DFT results

When moschelite (HgI) [I4/mmm] (at 2 GPa) is calculated with LDA (VWN), the calculated smallest direct gap is 1.599 eV.
We ran PBEsol on PZT 50/50 (Pb2ZrTiO6) [P4/mmm] and found that its calculated band gap is 1.61 eV.
We ran MACE-MPA-0 (machine-learned potential) on NaAgO [F-43m] and found that its volume is 15.7 Å³ per atom. As measured, NaAgO (I-4m2) has a volume of 17.37 Å³/atom (diffraction).
When BaPt5 [P6/mmm] (+1.5% biaxial strain in the (0001) plane, other dimensions held) is calculated with PBEsol, the density of states within about 0.2 eV of the Fermi level is 0.670 states/eV per atom.
When RbNaLi2O2 [Pmn21] (+2.4% uniaxial strain along [001], other dimensions held) is calculated with PBEsol, the hole mass (harmonic mean over directions) is 1.828 m_e, the energy relative to the unstrained cell is 0.418 meV/atom and the uniaxial stress, positive in tension is 0.614 GPa.
When TiMg [Pm-3m] is calculated with PET-OMat-S (machine-learned potential), the energy relative to the CuPt type structure is 44.68 meV/atom.
We ran HSE06@PBE on a sheet of CaCl2 (-3% uniaxial strain in its plane, at right angles to a shortest lattice vector) and found that its electron affinity is 1.70 eV.
We ran HSE06@PBE on a freestanding sheet of germanium disulfide (GeS2) (+3% uniaxial strain in its plane, at right angles to a shortest lattice vector) and found that its electron affinity is 4.08 eV.
When hafnium oxide (HfO2) [Pbcn] is calculated with PBE, the volume is 12.2 Å³ per atom. Measurements on HfO2 (P21/c) find a volume of 11.53 Å³/atom (diffraction).
We ran PBEsol on Sn2SSe [P4/mmm] and found that its density is 5.776 g/cm³, its mean distance to the nearest neighbour is 2.925 Å, its lattice constant a is 4.137 Å, its lattice constant c is 5.853 Å and its mean distance from the Sn site to its 6 nearest neighbours is 2.926 Å.
When Al4NPAs2 [R3m] is calculated with PBEsol, the formation energy is -0.44 eV per atom.
We ran HSE06 on barium chloride (BaCl2) [Pnma] (-2.25% biaxial strain in the (100) plane) and found that its calculated band gap is 6.09 eV.